TiNiSi4 (C2/m) / r2SCAN+rVV10 / volume per atom 14.5 Å3/atom
Ta5VCN5 (P3m1) / PBEsol / volume per atom 10.4 Å3/atom
InAl4PAs4 (R3m) / PET-OMAD-S (machine-learned potential) / volume per atom 23.4 Å3/atom
Be3CdZn2Te6 (P3m1) / PET-OMat-S (machine-learned potential) / volume per atom 27.1 Å3/atom
ordered Mg0.25Zn0.75Te (R3m) / HSE06 / volume per atom 30.2 Å3/atom
Ba2Cd2In (Immm) / HSEsol / volume per atom 33.6 Å3/atom
Al4P2AsSb (R3m), +1.5% biaxial strain in the (0001) plane / GFN1-xTB (tight binding) / volume per atom 22.7 Å3/atom
NOClF4 (I4cm), pressurized to 3 GPa / SCAN+rVV10 / volume per atom 12.2 Å3/atom
TiAl6 (C2/m) / r2SCAN / volume per atom 16.2 Å3/atom
RbCdIrBr4Cl2 (C2) / r2SCAN / volume per atom 32.9 Å3/atom
PbSiO3 (Pm-3m), (001) biaxial strain, ε = -1.5% / BLYP / volume per atom 11.0 Å3/atom [observed: unstrained PbSiO3 (P2/c): volume 14.93 Å³/atom (diffraction)]
MgScCu3Ag (R3m) / HSE06 / volume per atom 16.0 Å3/atom
HgSnZn2Te4 (C2/m) / r2SCAN / volume per atom 26.6 Å3/atom
SrMgAu2Ga2 (P-3m1) / PBEsol / volume per atom 21.0 Å3/atom
Ta2Se (P4/nmm), +2% biaxial strain in the (001) plane / r2SCAN+D3(BJ) / volume per atom 19.2 Å3/atom [observed: unstrained Ta2Se (P4/nmm): volume 18.67 Å³/atom (diffraction)]
NbAl (P63/mmc) / r2SCAN / volume per atom 17.2 Å3/atom
HfPtSi (F-43m), +1% uniaxial strain along [001] / LDA / volume per atom 18.1 Å3/atom [observed: unstrained HfPtSi (Pnma): volume 15.91 Å³/atom (diffraction)]
Al3NP2 (P-4m2), uniaxial [001] strain of +3% / PET-MAD-S 1.6 (machine-learned potential) / volume per atom 16.7 Å3/atom
Nb2Ru2CN2 (Imm2) / PBEsol / volume per atom 11.1 Å3/atom
YAgS2 (P2/m) / PET-OMat-S+D3(BJ) (machine-learned potential) / volume per atom 22.1 Å3/atom
Bi2S2Se (C2/m) / rev-vdW-DF2 / volume per atom 27.6 Å3/atom
Sr2MgCrO6 (I4/m) / PET-MAD-S 1.6 (machine-learned potential) (remark: doubtful) / volume per atom 11.5 Å3/atom
Mg3BN3 (P4/mmm), (001) biaxial strain, ε = -1.6% / MACE-MPA-0 (machine-learned potential) / volume per atom 10.6 Å3/atom [observed: unstrained Mg3BN3 (P63/mmc): volume 12.46 Å³/atom (diffraction)]
CaAuAl4Ge2 (R-3m) / r2SCAN+rVV10+SOC / volume per atom 20.0 Å3/atom